{"formula": "NiPr4Sb4", "sg": "P-4m2", "xc": "r2SCAN", "remark": "4f moments left out", "total magnetic moment per atom [μ_B/atom]": 0.00}
{"formula": "Sc3Zr2CN4", "sg": "R-3m", "xc": "r2SCAN", "B0 [GPa]": 225}
{"formula": "orthorhombic lanthanum lutetium oxide", "xc": "r2SCAN", "calculated bandgap energy [eV]": 4.65, "lab value": "optical gap 5.6 eV (at an unstated temperature, on a single crystal)"}
{"formula": "HfMg2Se8Sn2", "sg": "C2/m", "xc": "HSE06", "calculated bandgap energy [eV]": 0.67}
{"formula": "AlGa2P3", "sg": "Cmc2_1", "xc": "HSE06", "calculated direct gap Eg^dir [eV]": 2.51}
{"formula": "Ga2N4SnZn", "sg": "Pmn2_1", "xc": "r2SCAN", "B0 [GPa]": 173}
{"formula": "scheelite-type BaWO4", "sg": "I41/a", "case": "(001) surface", "xc": "r2SCAN", "surface formation energy [J/m^2]": 0.45}
{"formula": "Al7CaCu5", "sg": "Imm2", "xc": "r2SCAN", "volume [A^3/atom]": 14.7}
{"formula": "AlBeO5ScZn", "sg": "Pc", "case": "(010) facet", "xc": "r2SCAN", "surface formation energy [J/m^2]": 1.25}
{"formula": "Bi2Sc3SbO12", "sg": "P2/c", "case": "gap: HSE06, wavelength: 589, thickness: 500", "xc": "r2SCAN with spin-orbit coupling, by independent particles and with the shift to HSE06's gap", "polarization-dependent absorption edge shift including spin-orbit effects [eV]": 0.29, "absorption coefficient at 589 nm with SOC [per μm]": 0, "solar cell efficiency limit η_max at 500 nm absorber thickness including spin-orbit interaction [%]": 3.9, "high-frequency dielectric constant in the independent-particle approximation with spin-orbit coupling": 4.53, "Abbe number with SOC": 15.9}
{"formula": "NaBiCd4O4(BO3)2", "sg": "Pnma", "case": "(111) surface", "xc": "r2SCAN", "remark": "may be polar", "surface formation energy [J/m^2]": 0.93}
{"formula": "Co7AuAs16O48", "sg": "C2/m", "xc": "r2SCAN+U", "formation energy from the elements [eV per atom]": -1.38}
{"formula": "W25CuSi49", "sg": "I4mm", "xc": "r2SCAN", "volume [A^3/atom]": 13.4}
{"formula": "Ga2InTi6", "sg": "C2/m", "case": "(110) facet", "xc": "r2SCAN", "surface formation energy [J/m^2]": 1.65}
{"formula": "F9K8Nb2O6Tl3", "sg": "I4/mmm", "xc": "r2SCAN", "r2SCAN high-frequency relative permittivity": 3.01}
{"formula": "AsB5BeLi", "sg": "C2/m", "xc": "r2SCAN+rVV10", "volume [A^3/atom]": 9.4}